DFT results

Within PBEsol, NbCo2Al (space group P4/mmm) (remark: doubtful) is found to have an elastic Debye temperature θ_D of 400.9 K.

Within LDA, HfVO4 (space group I-4m2) (initial space group Imm2) is found to have a formation enthalpy of -3.29 eV/atom.

Within PBEsol, alpha-tungsten trioxide (space group P4/ncc) is found to have a mean atomic volume of 13.4 Å^3/atom. Measurements on it find a volume of 13.74 Å³/atom (diffraction).

TaW (space group Cmmm) was studied in PBEsol, where its v_t (polycrystal) equals 2.111 km s⁻¹ and its elastic Debye temperature θ_D equals 277.9 K.

Se2MoO9 (space group Cmmm) was studied in PBEsol, where its formation enthalpy equals -0.77 eV/atom.

Within PET-OMat-S (machine-learned potential), CoAsP (space group P21) (-3.6% biaxial strain in the (001) plane) is found to have a strain-induced change in total energy of 43.04 meV/atom and a mean biaxial stress (tension positive) of -13.86 GPa.

AuCoSn2 (space group P3m1) ((0001) biaxial strain, ε = +1.5%) was studied in r²SCAN (remark: doubtful: the average over energy may be far from the value at the Fermi level itself, and can even change the other way), where its density of states N(E) averaged over approximately E_F ± 0.4 eV equals 0.641 states/eV per atom.

A free-standing 2D crystal of lead selenide was studied in PW91 (remark: without LO-TO splitting), where its maximum zone-center phonon frequency (no LO-TO splitting) equals 169 cm-1.

BaSrCaMgSi2O8 (space group P3m1) (ε_[0001] = -3%, uniaxial) was studied in PET-OMAD-S (machine-learned potential), where its mean atomic volume equals 12.5 Å^3/atom.

cubic CsPbF3 (space group Pm-3m) was studied in PBEsol, where its reciprocal of the direction-averaged inverse hole effective mass equals 0.324 m0.

GaBS2 (space group P-6m2) ((0001) biaxial strain, ε = +2.4%) was studied in GLLB-SC, where its computed minimum vertical band gap equals 3.240 eV.

Within PBE, InCu3O2 (space group P2) ((001) biaxial strain, ε = +3.6%) is found to have a strain-induced change in total energy of 3.123 meV/atom and a mean biaxial stress (tension positive) of 0.997 GPa.

Within PBEsol, NbWGeSi3 (space group Amm2) ((100) biaxial strain, ε = +1.2%) is found to have a maximum first-shell bond length around niobium of 2.728 angstrom and an ε_zz (z normal to the (100) plane) of -0.354 %.

wurtzite GaSb (space group P63mc) was studied in PBEsol (remark: doubtful), where its isotropic shear modulus μ (Hill approximation) equals 29.03 GPa, its Young's modulus E in the Hill approximation equals 72.76 GPa, its stiffness matrix element C11 equals 93.39 GPa, its stiffness matrix element C12 equals 35.10 GPa, its stiffness matrix element C13 equals 19.59 GPa and its stiffness matrix element C33 equals 107.2 GPa. In experiments on GaSb (F-43m), the shear modulus is 34 GPa (polycrystal, 298 K). In experiments on GaSb (zincblende, F-43m), the Young's modulus is 88 GPa (isotropic polycrystal average).

Within PET-OMat-S (machine-learned potential), ordered Sn0.2Ge0.8Se0.2Te0.8 (space group R3m) (ε_[0001] = +0.75%, uniaxial) is found to have a mean atomic volume of 28.6 Å^3/atom.

Within AM05, ScInGaN3 (space group P3m1) ((10-10) biaxial strain, ε = -2.4%) is found to have an electron band mass of 0.40 m0.

boron phosphide (space group P-6m2) (starting from the P-6m2 structure) was studied in PBE+D3(BJ), where its relative energy vs. the wurtzite polymorph equals 470.9 meV/atom.

2H-aluminum nitride (+2.4% shear, axes [0001] and [1-100]) was studied in PBE (remark: without LO-TO splitting), where its maximum zone-center phonon frequency (no LO-TO splitting) equals 708 cm-1. In the lab, AlN (F-43m) shows a highest zone-centre phonon of 646 cm⁻¹ (film, infrared spectroscopic ellipsometry).

zinc-blende scandium nitride was studied in PBEsol, where its mean atomic volume equals 14.2 Å^3/atom. Experimentally, ScN (Fm-3m) has a volume of 11.46 Å³/atom (diffraction).

Ga2AsP (space group Cm) (+2% uniaxial strain along [001]) was studied in rSCAN, where its computed minimum vertical band gap equals 1.399 eV. Experiment gives GaP0.5As0.5 (alloy, F-43m) a smallest direct gap of 2.04 eV (polycrystal, 1e+17 carriers per cm³, 300 K, electroreflectance).

InAl4BN6 (space group P3m1) was studied in SevenNet-0 (machine-learned potential), where its mean atomic volume equals 10.7 Å^3/atom.

ScBi2FeO6 (space group R3) ((0001)-plane biaxial strain: +1%, cell clamped out of plane) was studied in PBE, where its avg. NN distance r_NN equals 2.073 angstrom, its shortest Fe nearest-neighbour distance equals 1.985 angstrom and its maximum first-shell bond length around iron equals 2.223 angstrom.

Within PBE+U, FeReVO6 (space group P4_2nm) is found to have a net spin moment of 0.00 μB/atom.

NaLiTaNbO6 (space group R3) (-0.5% uniaxial strain along [1-100]) was studied in PET-MAD-S 1.6 (machine-learned potential), where its strain-induced change in total energy equals 0.102 meV/atom and its uniaxial normal stress (compression negative) equals -0.759 GPa.

ZnMn2Te3 (space group P-3m1) was studied in PBE, where its density of states N(E) averaged over approximately E_F ± 0.4 eV equals 0.308 states/eV per atom and its maximum atom-resolved spin moment equals 4.088 μB.

SnNbMoSe6 (space group P3m1) (under 2 GPa pressure) was studied in rev-vdW-DF2, where its volume strain ε_V equals -4.369 %.

Within PET-OMat-S (machine-learned potential), Cd6SSe2Te3 (space group C2/m) (remark: without LO-TO splitting) is found to have a maximum zone-center phonon frequency (no LO-TO splitting) of 159 cm-1.

niobium digermanide (space group I4/mmm) was studied in r²SCAN, where its formation enthalpy equals -0.25 eV/atom. As measured, NbGe2 (P6222) has a formation enthalpy of -20.8 kcal/mol, or -0.301 eV/atom (298 K).

CdGaAlSe4 (space group I-4) (with the lattice vectors of ZnGaAlSe4) was studied in r²SCAN, where its frequency of the lowest Γ-point optical mode (negative values denote imaginary frequencies) equals 65.15 cm-1, its average ε_∞ equals 6.288, its orientationally averaged refractive index in the long-wavelength limit equals 2.507 and its birefringence (n_e − n_o) equals 0.022.

Within MACE-MPA-0 (machine-learned potential), ordered Cd0.5Zn0.5SiO3 (space group R3) is found to have a mean atomic volume of 10.7 Å^3/atom.

Within LDA, PdPtCo2O4 (space group C2/m) ((010) biaxial strain, ε = +1%) is found to have a mean atomic volume of 9.9 Å^3/atom.

Within LDA, Al2GaAs3 (space group I-4m2) (+1% biaxial strain in the (110) plane) is found to have a frequency of the lowest Γ-point optical mode (negative values denote imaginary frequencies) of 79.14 cm-1.